DFT results

According to DFT-r2SCAN, Pb2Si3O8 (I-43m) (remark: without LO-TO splitting) has a highest-frequency Γ mode without LO–TO splitting of 1183 1/cm.

At the DFT-r2SCAN level, K2MgCl4 (P21) (remark: without LO-TO splitting) shows a highest-frequency Γ mode without LO–TO splitting of 392 1/cm.

According to r2SCAN+rVV10, KTlTe2 (I4/mcm) (remark: without LO-TO splitting) has a highest-frequency Γ mode without LO–TO splitting of 153 1/cm.

According to DFT-r2SCAN, carobbiite (KF) (remark: without LO-TO splitting) has a highest-frequency Γ mode without LO–TO splitting of 193 1/cm. Measurements on KF (Fm-3m) find a highest zone-centre phonon of 185.8 cm⁻¹.

According to DFT-r2SCAN, rock-salt BN (remark: without LO-TO splitting) has a highest-frequency Γ mode without LO–TO splitting of -736 1/cm. When BN (hexagonal, AA' stacking, P63/mmc) is measured, the highest zone-centre phonon is 1366 cm⁻¹ (Raman spectroscopy).

At the r2SCAN+rVV10 level, GeAsSe (Amm2) (remark: without LO-TO splitting) shows a highest-frequency Γ mode without LO–TO splitting of 325 1/cm.

According to DFT-r2SCAN, BaCaGa4O8 (Imm2) (remark: without LO-TO splitting) has a highest-frequency Γ mode without LO–TO splitting of 781 1/cm.

At the r2SCAN+rVV10 level, Ba(BF4)F (P3) (remark: without LO-TO splitting) shows a highest-frequency Γ mode without LO–TO splitting of 1085 1/cm.

At the r2SCAN+rVV10 level, KNaTe (Pnma) (remark: without LO-TO splitting) shows a highest-frequency Γ mode without LO–TO splitting of 180 1/cm.

According to DFT-HSE06, Na2LiBN2 (I4/mmm) (remark: without LO-TO splitting) has a highest-frequency Γ mode without LO–TO splitting of 1664 1/cm.

At the DFT-r2SCAN level, Mg6SbPN2 (P4/mmm) (remark: without LO-TO splitting) shows a highest-frequency Γ mode without LO–TO splitting of 582 1/cm.

According to DFT-r2SCAN, KLuInF7 (Amm2) (remark: without LO-TO splitting) has a highest-frequency Γ mode without LO–TO splitting of 543 1/cm.